Calculated properties

We ran LDA on rock-salt HgTe (Fm-3m) and found that its density of states within about 0.2 eV of the Fermi level is 0.530 states/eV per atom, its mean Fermi velocity is 8.331 10⁵ m/s, its shear modulus (Hill average) is 24.75 GPa, its Young's modulus (Hill average) is 66.93 GPa, its elastic constant C12 is 42.76 GPa and its elastic constant C44 is 15.10 GPa. Measurements on HgTe (F-43m) find a shear modulus of 14.7 GPa and a Young's modulus of 39.4 GPa (290 K, Hill average from single-crystal stiffnesses). We ran PBE on Br4 Cs1 I2 Na1 Pd1 (I-4m2) (remark: doubtful: it includes the strain energy of another functional's geometry) and found that its energy of formation is -0.92 eV/atom. We ran GFN1-xTB (tight binding) on 2H-SiC (P63mc) (-2.25% uniaxial strain along [11-20], other dimensions held) and found that its mean electron mass is 0.54 m_e. Experimentally, unstrained SiC (6H, P63mc) has an electron mass of 0.61 m_e. When VZrS2Te2 (P-6m2) (on the lattice of WZrS2Te2) is calculated with rVV10, the mean distance to the nearest neighbour is 2.716 Å and the mean distance from the V site to its 6 nearest neighbours is 2.436 Å. When La2Mn3Ir3Ge4 (P2/m) is calculated with PBEsol, the net moment is 0.56 μB/atom. We ran GFN1-xTB (tight binding) on ordered Si0.5Ge0.5 (P21/m) and found that its volume is 23.1 Å³/atom. We ran r²SCAN+D3(BJ) on H1 Si1 (P-3m1) (-1% biaxial strain in the (0001) plane) and found that its lowest optical phonon at the zone centre (negative if imaginary) is 405.4 cm⁻¹. We ran r²SCANh on Cd2 Hg2 S3 Se1 (P3m1) and found that its theoretical smallest direct gap is 0.756 eV. When Al2 As2 B1 P1 (Imm2) is calculated with MS2 (remark: doubtful), the hole mass (harmonic mean over directions) is 0.302 m_e. We ran PBEsol on hexagonal Gd2O3 and found that its volume is 13.9 Å³/atom. Measurements on Gd2O3 (Ia-3) find a volume of 15.80 Å³/atom (293 K, diffraction). We ran SCAN on Al1 As1 In4 P4 (Imm2) and found that its theoretical band gap is 1.13 eV. When ordered LiI0.5Br0.5 (P4/mmm) is calculated with LDA, the theoretical band gap is 4.13 eV. When L12 Pt3Ag (Pm-3m) is calculated with rVV10 (remark: doubtful), the mean Fermi velocity is 3.667 10⁵ m/s. We ran LDA (VWN) on Co2 Ge1 Pt2 Si1 (P3m1) and found that its density of states within about 0.2 eV of the Fermi level is 0.725 states/eV per atom, its spin polarisation near the Fermi level is -32.42 % and its largest spin moment on one atom is 0.607 μB. When In3GaSb4 (P-43m) is calculated with PET-OMat-S (machine-learned potential) (remark: without LO-TO splitting), the top optical phonon is 179 cm-1. When Mo1 Re1 S2 Te2 (Imm2) (+1% biaxial strain in the (001) plane) is calculated with PBEsol, the lattice constant a is 7.021 Å, the lattice constant b is 7.304 Å, the lattice constant c is 10.05 Å, the density is 7.751 g/cm³, the mean distance to the nearest neighbour is 2.485 Å and the shortest distance from Mo to its first shell of neighbours is 2.341 Å.